Calculated properties

hübnerite (MnWO4)
functional: HSE06
volume: 12 Å³/atom
measured: volume = 11.58 Å³/atom (diffraction)

alpha-BeCl2
functional: MS2
lattice constant a: 5.636 Å
lattice constant b: 10.326 Å
lattice constant c: 5.233 Å
measured: a = 5.285, b = 9.807, c = 5.227 Å (diffraction, on the paper's own axes)

Cs3As [P63cm]
functional: HSE06+D3
computed least direct gap: 0.78 eV

hexagonal HoMnO3 [P63cm]
functional: LDA
elastic constant C33: 378 GPa
elastic constant C44: 99.1 GPa
elastic constant C66: 61.6 GPa

rhombohedral Bi2Te3 [R-3m]
functional: r²SCAN+D4
highest phonon at Γ with LO-TO splitting: 146 cm⁻¹

orthorhombic Sb2S3
functional: OFR2
isotropic shear modulus: 14.9 GPa
isotropic Young's modulus: 37.2 GPa
isotropic Poisson's ratio: 0.252
elastic constant C11: 26.1 GPa
elastic constant C12: 14.9 GPa
elastic constant C13: 9.6 GPa

inverse spinel NiFe2O4 [Imma]
functional: r²SCAN0
computed least direct gap: 4.65 eV

Th2S3 [Pnma]
functional: OFR2
net magnetic moment: 0.0 μB/atom

RbTi2(PO4)3 [R-3c]
functional: PBEsol
elastic constant C33: 225 GPa
elastic constant C44: 81.1 GPa
elastic constant C66: 49.7 GPa

Pd2Ga [Pnma]
functional: r2SCAN
cohesive energy: 4.32 eV per atom

AgInTe2 [I-42d]
functional: HSE06+D3
computed least direct gap: 1.12 eV
measured: smallest direct gap = 1.12 eV (300 K, absorption)

Li2B4O7 [I41cd]
functional: B3LYP
static dielectric constant: 5
measured: static permittivity = 9.5 (single crystal, (110) cut, <001> propagation SAW substrate)

Ag3PO4 [P-43n]
functional: PBE0
formation energy: -1.2 eV/atom
measured: formation enthalpy = -1005 kJ/mol (298 K)

Sc2Al [P63/mmc]
functional: SCAN
volume: 21 Å³/atom

Li2ZnGe [F-43m]
functional: AM05
computed band gap: 0.0 eV

rhombohedral TiF3
functional: MACE-MPA-0 (a learned potential that was trained on PBE), at its own relaxed structure and not DFT's
remark: in space group Pm-3m
formation energy: -3.3 eV/atom
measured: formation enthalpy = -1435 kJ/mol (298 K)